{"compound": "Al₂GeTe", "space_group": "No. 122", "method": "DFT-HSE06", "net spin moment [μ_B/atom]": 0.00}
{"compound": "face-centered cubic Ni", "method": "DFT-r2SCAN", "charge-current spin polarization P_j (majority spin positive) [%]": 15, "lowest Drude plasma frequency in any crystal direction [eV]": 7.81, "max. eigenvalue of the ω_p tensor [eV]": 7.81, "ρλ figure of merit [10⁻¹⁶ Ω m²]": 4.4, "product of bulk resistivity and mean free path along the most favourable axis [10⁻¹⁶ Ω m²]": 4.4, "(ρλ)_max (worst axis) [10⁻¹⁶ Ω m²]": 4.4, "measured": "Ni (Fm-3m): product of resistivity and mean free path = 18.3 10⁻¹⁶ Ω m² (film, 295 K, by Fuchs' model, Fuchs-Sondheimer fit of resistivity against thickness)"}
{"compound": "Ba-Sr-Ni compound BaSrNi", "space_group": "No. 12", "system": "neutral nickel vacancy (V_{Ni}), nickel-rich environment", "method": "DFT-r2SCAN", "E_form [eV]": 0.57}
{"compound": "Cu₂HgS₂SnTe₂", "space_group": "No. 5", "method": "HSE06+D3", "cell volume per atom [Å³ per atom]": 24.4}
{"compound": "cerium nickel silicide Ce₃Ni₆Si₂", "space_group": "No. 229", "method": "DFT-r2SCAN", "heat of formation [eV/atom]": -0.55}
{"compound": "mercury cadmium telluride HgCd₂Te₃", "space_group": "No. 9", "method": "DFT-HSE06", "calculated band gap E_g [eV]": 1.01}
{"compound": "N₃NaSi₂(010) surface", "space_group": "No. 36", "method": "r2SCAN+rVV10", "γ_surf [J/m²]": 2.05}
{"compound": "orthorhombic Ag₂CrO₄", "method": "DFT-r2SCAN", "G [GPa]": 11, "Young's modulus [GPa]": 31}
{"compound": "tetragonal SrSnO3", "space_group": "I4/mcm", "method": "TASK", "calculated energy difference ΔE_g between the smallest direct and fundamental band gaps in TASK [eV]": 0.01}
{"compound": "Cr7RuN16", "space_group": "P-6m2", "method": "DFT-r2SCAN", "cell volume per atom [Å³ per atom]": 8.1}
{"compound": "thallium lead telluride Tl₂Pb₂Te₃", "space_group": "No. 15", "system": "(201̄) facet", "method": "r2SCAN+rVV10", "γ_surf [J/m²]": 0.33}
{"compound": "manganese platinum antimonide MnPtSb", "space_group": "No. 216", "method": "DFT-r2SCAN", "calculated density [g/cm³]": 10.30, "formation energy with respect to competing phases [meV per atom]": -40, "cohesive energy [eV/atom]": 4.43, "DOS at E_F [per eV per atom]": 0.30, "measured": "density = 10.38 g/cm³ (C1b, slowly cooled from 850 C, ordered)"}